Calculated properties

GGA-PBEsol predicts that AgF6MnRb2 (Fm-3m) (ε_[111] = +1.6%, uniaxial) has a volume of 15.8 Å³ per atom.

SCAN gives Al3BN4 (Cm) a volume of 9.2 Å³ per atom.

RPBE predicts that NiAs-type manganese antimonide (P63/mmc) has a magnetic moment of 1.59 μB per atom. In experiments on MnSb (P63/mmc), the saturation moment per atom is 1.75 μB (0 K).

GGA-PBEsol predicts that AsB4GaP4 (R3m) has a formation energy of -0.20 eV per atom.

PBE+U predicts that B2Co2O7Tl2 (P-31c) has a largest spin moment on one atom of 2.650 μB.

HSE06@PBE gives MoSe2Te2W (P-6m2) (ε_biax = +2.4% in the (0001) plane, all other strains zero) (remark: doubtful: the step to a band edge, which was taken from another method's bands, may not hold here) a calculated smallest direct gap of 0.781 eV.

GGA-PBEsol predicts that rocksalt zirconium carbide has a volume of 12.8 Å³ per atom. Experimentally, it has a volume of 12.98 Å³/atom (298 K, diffraction).

GGA-PBEsol gives 2H-SiC (P63mc) (started as wurtzite) (remark: doubtful: it includes the strain energy of another functional's geometry) an energy relative to the P63mc (form 1) structure of 3.23 meV/atom.

GGA-PBEsol predicts that Co4NiPd3 (Amm2) has a density of states within about 0.2 eV of the Fermi level of 1.026 states/eV per atom, a spin polarisation near the Fermi level of -71.49 % and a largest spin moment on one atom of 1.823 μB.

WC predicts that NaRbSe (Cmcm) has a formation energy of -1.03 eV per atom.

GGA-PBEsol predicts that Ta3AlC2 (P63/mmc) has a lattice constant a of 3.078 Å, a lattice constant c of 19.14 Å, a density of 12.56 g/cm³ and a mean distance to the nearest neighbour of 2.292 Å. In experiments on Ta3AlC2 (P63/mmc), a = 3.09, c = 19.16 Å and the density is 12.2 g/cm³ (theoretical density from lattice parameters).

PET-MAD-S 1.6+D3(BJ) (machine-learned potential) gives GeO4Si (P321) (ε_[0001] = +1%, uniaxial) a volume of 16.3 Å³ per atom.